Formula  Space group  System  Functional  Remark  Result  experiment
Ta2Nb2GeSi  P4mm  -  PET-OMat-S (machine-learned potential)  -  softest optical mode frequency at q = 0 (negative if unstable) 72.55 1/cm  -
Ba3Mg2Cu2P4  P-3m1  at the lattice parameters of Ba3Mg2Cu2As4  HSE06  -  softest optical mode frequency at q = 0 (negative if unstable) 46.70 1/cm  -
GaAl2N3  P3m1  -  r2SCAN  -  softest optical mode frequency at q = 0 (negative if unstable) 154.4 1/cm; average lattice thermal conductivity at room temperature 141.3 W/(m K); κ_lat ⊥ c at room temperature 169.4 W/(m K); κL,c(300 K) 84.93 W/(m K); Tr(κL)/3 at room temperature with zero isotopic mass variance 149.7 W/(m K)  -
CdMg4S4Se  I-4m2  (110)-plane biaxial strain: -3%  r2SCAN  -  softest optical mode frequency at q = 0 (negative if unstable) 52.19 1/cm; average high-frequency dielectric constant 4.183; static refractive index n(0) averaged over directions 2.045  -
Cr2InB2  Cmmm  +3% uniaxial strain along [010]  r2SCAN  -  softest optical mode frequency at q = 0 (negative if unstable) 103.0 1/cm  -
Cr2AlB  P6_3/mmc  uniaxially strained by +0.8% along [11-20]  SevenNet-0 (machine-learned potential)  -  softest optical mode frequency at q = 0 (negative if unstable) 73.57 1/cm  -
monoclinic digallium trisulfide  Cc  uniaxially strained by -1% along [010]  r2SCAN  -  softest optical mode frequency at q = 0 (negative if unstable) 73.30 1/cm  -
KMgZnBO3Br2  R3  -  HSE06  -  softest optical mode frequency at q = 0 (negative if unstable) 37.71 1/cm  -
alpha-VIr  -  -  HSE12s  -  softest optical mode frequency at q = 0 (negative if unstable) 133.5 1/cm  -
InCl2I  C2/m  -  rVV10  -  softest optical mode frequency at q = 0 (negative if unstable) -26.09 1/cm  -
BaAgSn  P4/nmm  -  PET-OMat-S (machine-learned potential)  -  softest optical mode frequency at q = 0 (negative if unstable) 31.98 1/cm  -
NbPtSi2  P4/nmm  -  PET-OMat-S (machine-learned potential)  -  softest optical mode frequency at q = 0 (negative if unstable) -29.88 1/cm  -
SrPbF6  R-3  -  PBEsol  doubtful  softest optical mode frequency at q = 0 (negative if unstable) 37.29 1/cm  -
SrCoO6I  P312  on the lattice of SrRhO6I  r2SCAN  -  softest optical mode frequency at q = 0 (negative if unstable) 115.7 1/cm  -
ScTiW4  F-43m  on the lattice of ScTiFe4  r2SCAN  -  softest optical mode frequency at q = 0 (negative if unstable) 124.3 1/cm  -
NKN  Pm  (001)-plane biaxial strain: -1.5%  r2SCAN  -  softest optical mode frequency at q = 0 (negative if unstable) 94.78 1/cm; average high-frequency dielectric constant 4.739; static refractive index n(0) averaged over directions 2.177  Na0.5K0.5NbO3 (alloy, Amm2): refractive index = 2.23 (film, at 670 nm, along c, 298 K, approximate value, waveguide refractometry); unstrained KNaNb2O6 (alloy, Amm2): electronic permittivity = 4.8 (99% dense, 295 K, oscillator fit to infrared reflectivity and THz spectra)
ordered PbSe0.5Te0.5  R-3m  -  r2SCAN  -  softest optical mode frequency at q = 0 (negative if unstable) 20.53 1/cm  -
Nb2PtAl3  Cmmm  (001)-plane biaxial strain: -1%  r2SCAN  -  softest optical mode frequency at q = 0 (negative if unstable) 76.78 1/cm  -
Sn2HfGeP4  Cm  -  PET-MAD-S 1.6 (machine-learned potential)  -  softest optical mode frequency at q = 0 (negative if unstable) -52.28 1/cm  -
La2AuGe  Amm2  -  HSE06  -  softest optical mode frequency at q = 0 (negative if unstable) 72.98 1/cm  -
Y2AsN  P4/mmm  under 2.5 GPa pressure  MACE-MPA-0 (machine-learned potential)  -  softest optical mode frequency at q = 0 (negative if unstable) -223.2 1/cm  -
ZnPd2Al4  Cmmm  -  PBEsol  -  softest optical mode frequency at q = 0 (negative if unstable) 92.02 1/cm; λe-ph 0.376; mean free path of electrons at room temperature 13.63 nm  -
Ba2OsBiO6  R-3  -  MACE-MPA-0 (machine-learned potential)  not the ground state  softest optical mode frequency at q = 0 (negative if unstable) 47.14 1/cm  -
PdAu2Zn2  R-3m  (0001)-plane biaxial strain: -1.5%  HISS  -  softest optical mode frequency at q = 0 (negative if unstable) 103.2 1/cm  -